First-principles data

We ran ensemble Monte Carlo (on r²SCAN's valleys corrected by HSE06, with an input set by hand) on lithium metathiogermanate in No. 44 (bands: hse06, direction: fastest, kelvin: 300, field: 100, length: 50, deformation: 0.5) (remark: with an input chosen by hand, with couplings borrowed from higher states, still rising where the simulation ends) and found that its maximum electron drift velocity is 1.65 10⁷ cm/s.
When SnGeBr8 in No. 216 is calculated with r²SCAN+rVV10, the theoretical density is 3.93 g/cm^3, the E_compound − E_competing phases is 24 meV atom⁻¹ and the cohesive energy (E_coh) is 2.62 eV atom⁻¹.
We ran DFT-PBEsol on the (221) surface of Ta6InSb in Pm-3 and found that its WF is 4.04 eV.
When ZnWO3F2 in C2/m is calculated with r²SCANh, the E_f is -2.39 eV atom⁻¹.
We ran DFT-r2SCAN on ZrTaC2 in P4/nmm and found that its V/N is 12.0 Å3/atom.
We ran DFT-r2SCAN on the (201) surface plane of beryllium hydride in No. 136 and found that its surface energy σ is 0.05 J/m².
When LiZnInP2 in P-4m2 is calculated with DFT-HSE06, the calculated VBM–CBM gap is 1.73 eV.
When the (11-22) surface of Ac5Pb3Ge in P63/mcm is calculated with DFT-r2SCAN, the WF is 3.15 eV.
When vanadium pentoxide in No. 62 is calculated with r²SCAN+D4, the modulus of elasticity in shear is 34.2 GPa and the modulus of elasticity is 82.8 GPa.
When iridium monoboride in No. 216 is calculated with HSE06+D3, the E_f is 0.15 eV atom⁻¹.
We ran r²SCAN+rVV10 on Li3TaTe4 in P-43m and found that its net magnetization is 0.00 Bohr magnetons per atom.
We ran r²SCAN with the gap of HSE06, with independent particles on Ga2Cd3Si2P4S4 in No. 81 and found that its film extinction coefficient at 633 nm is 0.00 and its 633 nm refractive index (RI) of the film is 2.79.
When Ru2YSb in No. 225 (temperature: 300) is calculated with Boltzmann equation in PET-MAD, on a structure that the potential relaxed and DFT didn't (remark: without scattering by electrons), the lattice thermal conductivity κb at room temperature from BTE calculations with an ML potential is 12.36 W/(m K) and the phonon thermal conductivity along the c axis at room temperature from the BTE with an ML potential is 12.36 W/(m K).
When Y3CaSe4 in No. 221 is calculated with r²SCAN, with independent particles, the film extinction coefficient at 248 nm is 1.17 and the 248 nm refractive index (RI) of the film is 2.78.
We ran DFT-HSE06 on BeSi2CN2 in No. 119 and found that its calculated VBM–CBM gap is 3.18 eV.
When Bi3RhMn in No. 65 is calculated with r²SCAN+rVV10, the maximum local magnetic moment is 4.21 μ_B, the magnetisation μ0M is 0.00 T, the magnitude of the spin polarisation P at the Fermi energy is 0.00 % and the energy by which FM order is favored over the best competing order is -25 meV per magnetic atom.
We ran DFT-HSE06 on In2Ga2SnTe4 in C2 and found that its calculated smallest valence-to-conduction band separation at the same k-point is 1.35 eV.
When LiGe in No. 63 is calculated with DFT-r2SCAN, the bulk modulus B0 is 34 GPa.
We ran DD-r²SCANH with spin-orbit coupling on Cd2GaAlSb2Te2 in Pm and found that its Eg^dir − Eg (DD-r2SCANH) is 0.00 eV.
We ran DFT-r2SCAN on the (201) surface plane of GaMgLi2 in No. 129 and found that its surface energy σ is 0.83 J/m².
When BaSr3Zn4Sn19 in R3m is calculated with r²SCAN+rVV10, the V/N is 30.5 Å3/atom.
When w-BN in P63mc is calculated with r²SCAN+rVV10, the V/N is 5.9 Å3/atom. When BN (F-43m) is measured, the volume is 5.91 Å³/atom (diffraction).
We ran DD-r²SCANH with spin-orbit coupling on Sn2Tl2TeS4 in No. 15 and found that its Eg^dir − Eg (DD-r2SCANH) is 0.25 eV.
When Cu3Co in No. 187 (double counting: fixed, bands: r2scan, kelvin: 600) is calculated with r²SCAN+DMFT at 600 K with a fixed double counting, the change in resistivity ρ on lowering the assumed scattering rate from Γ to Γ/10 is 51 %.
When the (112) surface plane of Pt8Si3B in No. 8 is calculated with DFT-r2SCAN, the surface energy σ is 1.49 J/m².
We ran DFT-r2SCAN on Pd4Mo3 in No. 148 and found that its RMS Fermi velocity vF,rms is 2.05 10⁵ m/s, its a-axis plasma frequency is 2.70 eV, its unscreened plasma frequency along b is 2.70 eV and its plasma energy along the c direction is 2.81 eV.
We ran DFT-r2SCAN on FeZn20Cu15S36 in No. 156 and found that its theoretical density is 4.31 g/cm^3, its E_compound − E_competing phases is 22 meV atom⁻¹, its cohesive energy (E_coh) is 3.43 eV atom⁻¹ and its density of states at the Fermi level is 0.40 per eV per atom.
We ran DFT-r2SCAN on LiAl4 in Cmmm and found that its theoretical density is 2.38 g/cm^3, its E_compound − E_competing phases is 23 meV atom⁻¹, its cohesive energy (E_coh) is 3.24 eV atom⁻¹ and its density of states at the Fermi level is 0.36 per eV per atom.
We ran DFT-r2SCAN on Cu5Li2S5 in No. 194 and found that its energy width ΔE of the transparent range above the lowest plasmon resonance is 0.09 eV, its hyperbolic bandwidth is 0.44 eV, its metric chroma (C*) is 14, its CIE L* is 44, its a* (redness/greenness) is 11 and its b* value is 9.
When AgYTe2 in No. 156 (temperature: 900, bands: hse06, carriers: holes, doping: 19) is calculated with strained cells' stresses (r²SCAN), the longitudinal modulus used as AMSET input is 65 GPa.
We ran r²SCAN+U on GaCu2Pb3TlSiO8 in No. 2 and found that its E_f is -1.57 eV atom⁻¹.
We ran DFT-r2SCAN on cubic SrVO3 in Pm-3m and found that its absolute reflectance anisotropy between polarizations at 633 nm is 0 points, its average interband ε2 from 800 to 2500 nm is 0.1, its average 700–1350 nm optical absorption per particle volume for a small spherical nanoparticle in water is 21.7 μm² per μm³ and its average 400–700 nm optical absorption per particle volume for a small spherical nanoparticle in water is 3.0 μm² per μm³.